Calculated properties

| crystal | symmetry | method | volume per atom [Å³ per atom] | lab value |
|---|---|---|---|---|
| C<sub>10</sub>H<sub>8</sub>CdN<sub>2</sub>O<sub>2</sub>S<sub>2</sub> | P2<sub>1</sub>/c | r²SCAN+rVV10 | 10.5 | - |
| ZnIn<sub>2</sub>VO<sub>6</sub> | P1 | r²SCAN+U | 11.5 | - |
| disodium tin trioxide (Na<sub>2</sub>SnO<sub>3</sub>) | C2/c | r2SCAN | 12.0 | - |
| Cs2Ce2PuS6 | C2/m | r²SCAN+rVV10 | 32.9 | - |
| HgCr<sub>2</sub>O<sub>7</sub> | P3<sub>2</sub> | r²SCAN+rVV10 | 13.7 | - |
| Y2CoNi | Amm2 | r2SCAN | 20.7 | - |
| La2MnRh3P4 | P-4m2 | r2SCAN | 17.3 | - |
| Zr<sub>3</sub>Rh<sub>2</sub>Pd | Cmmm | r2SCAN | 17.9 | - |
| Y<sub>3</sub>GaC<sub>3</sub> | Pmma | r2SCAN | 17.8 | - |
| CaMgZn<sub>4</sub> | F-43m | r2SCAN | 17.9 | - |
| EuMgRh | P-62m | r2SCAN | 21.7 | - |
| Sr<sub>2</sub>MgCu<sub>2</sub> | P4/mbm | r2SCAN | 27.0 | - |
| Mg<sub>2</sub>Ga<sub>8</sub>Al | P4/mmm | r2SCAN | 18.2 | - |
| MgZn4Ga | F-43m | r2SCAN | 16.1 | - |
| Rb<sub>2</sub>Ca<sub>2</sub>SbP | P4mm | r²SCAN+rVV10 | 36.2 | - |
| Ba<sub>3</sub>Co<sub>4</sub>Ge<sub>4</sub> | I-43m | r2SCAN | 21.3 | - |
| AgCu<sub>2</sub>GeF<sub>8</sub> | P-1 | r²SCAN+U | 13.1 | - |
| CsGaH<sub>2</sub> | Pnma | r2SCAN | 22.4 | - |
| RbGa<sub>7</sub> | R-3m | r2SCAN | 22.5 | volume = 22.46 Å³/atom (diffraction) |
| Cs<sub>2</sub>CePa<sub>2</sub>Se<sub>6</sub> | C2/m | r²SCAN+rVV10 | 36.6 | - |
| Sr<sub>2</sub>Ag<sub>2</sub>Au | C2/m | r2SCAN | 27.8 | - |
| La5Mg4Al | P4/mmm | r2SCAN | 30.8 | - |
| LaRhAuSn2 | P4/nmm | r2SCAN | 23.0 | - |
| Rh<sub>2</sub>IrZn<sub>9</sub> | P-1 | r2SCAN | 13.7 | - |
| Ti<sub>4</sub>Ru<sub>5</sub>Zn | P4/mmm | r2SCAN | 14.2 | - |
| Mg<sub>3</sub>Pd<sub>2</sub>Pt<sub>2</sub> | C2/m | r2SCAN | 15.6 | - |
| Ti<sub>3</sub>Ta<sub>2</sub>Al<sub>2</sub> | R-3m | r2SCAN | 17.0 | - |
| K2CeBr4F2 | C2/m | r²SCAN+rVV10 | 28.1 | - |
| CuZn<sub>4</sub>Ga | I4/mcm | r2SCAN | 15.0 | - |
| LiTlSrF6 | P312 | r2SCAN | 15.1 | - |
| MnTeS | P3m1 | r²SCAN+rVV10 | 21.8 | - |
| Y2Pt6Ge | P-3m1 | r2SCAN | 17.9 | - |